DFT results

HSE06 run on Sn4CdS3Se2 (I4mm) finished: E_form = -0.41 eV/atom
PBEsol run on La2Cu2GeGa (P-6m2) finished: single-crystal elastic constant C33 = 80.82 GPa, single-crystal elastic constant C44 = 31.42 GPa, free-carrier plasma energy averaged over all directions = 3.151 eV, Drude ħω_p (ab-plane component) = 3.558 eV, ħω_p,c = 2.115 eV, ⟨ρλ⟩ (orientational average) = 16.49 10⁻¹⁶ Ω m²
HSE06 run on lithium magnesium mercury fluoride Li2MgHgF6 (R3) finished: theoretical lowest direct bandgap = 5.086 eV
PBEsol run on B2 RhIn, (110) in-plane biaxial strain of +1.6% (remark: without LO-TO splitting) finished: maximum zone-center phonon frequency (no LO-TO splitting) = 187 1/cm
r2SCAN run on lithium zinc scandium oxide LiZn2ScO4 (I-42m), lattice fixed to that of LiZn2AlO4 finished: total (electronic + ionic) dielectric constant = 7.2
PBEsol run on vanadium nickel silicide VNiSi (C2/m) finished: E_form = -0.50 eV/atom
MS0 run on K6OTe2 (Fm-3m) finished: E_form = -1.11 eV/atom
r2SCAN-L run on tantalum hafnium carbide TaHf3C4 (Pm-3m) finished: E_form = -1.04 eV/atom
r2SCAN run on indium gallium aluminum phosphide InGaAl2P4 (P-42m), uniaxially strained by +2.4% along [001] finished: theoretical bandgap = 1.75 eV
PBEsol run on manganese platinum nitride Mn3PtN (P-4m2) finished: net magnetization = 0.00 μB per atom
PBEsol+U run on RbZn2BO3Br2 (R32) finished: theoretical lowest direct bandgap = 3.965 eV [measured: optical gap = 5.79 eV (UV absorption edge)]
r2SCAN run on cesium rubidium selenide Cs3RbSe2 (P-4m2) finished: mean atomic volume = 48.6 A^3/atom
LDA run on potassium rhodium telluride KRhTe2 (R-3m) finished: CBM effective mass = 0.20 m₀
r2SCAN run on Sc-Ir-Cu-Ag compound Sc6Ir3CuAg2 (Immm) finished: mean atomic volume = 17.5 A^3/atom
PBEsol run on Y-Ni-Cu compound Y2Ni2Cu (Immm) finished: bulk modulus B_0 = 103 GPa
PET-MAD-S 1.6 (machine-learned potential) run on Na-Pd compound NaPd2 (Fd-3m) finished: E_form = -0.17 eV/atom
r2SCAN+rVV10 run on SrNi2SiGe (Fmm2) finished: N(E) within ~0.4 eV of E_F = 0.584 states/eV per atom, alloy formation enthalpy from the I4/mmm parent compounds SrNi2Si2 and SrNi2Ge2 = -0.723 meV/atom
MACE-MPA-0 (machine-learned potential) run on lithium cesium sulfate (CsLiSO4) (F-43m) finished: softest optical mode frequency at q = 0 (negative if unstable) = 46.25 1/cm
r2SCAN run on WNi3Ga2 (P4/mmm) finished: softest optical mode frequency at q = 0 (negative if unstable) = 96.05 1/cm
SevenNet-l3i5 (machine-learned potential) run on Y2VAsO8 (I-4m2) finished: single-crystal elastic constant C44 = 48.42 GPa, VRH Poisson's ratio = 0.328, polycrystalline P-wave velocity = 6.566 km/s, v_t (polycrystal) = 3.323 km/s, θ_D^el = 462.8 K
HSE06+D3(BJ) run on ReMo3S4Se2Te2 (P3m1) finished: E_form = -0.61 eV/atom
optPBE-vdW run on K4Li4TeSe3 (Pm) finished: hole conductivity effective mass (directional harmonic mean) = 0.738 m₀, alloy formation enthalpy from the Pnma parent compounds KLiTe and KLiSe = 8.847 meV/atom
HSE06 run on magnesium zinc indium fluoride MgZnIn2F6 (Fm-3m) finished: E_form = -2.47 eV/atom
PBEsol run on Ag2MgGeSe2Te2 (C2), on the lattice of Ag2CdGeSe2Te2 (remark: without LO-TO splitting) finished: maximum zone-center phonon frequency (no LO-TO splitting) = 262 1/cm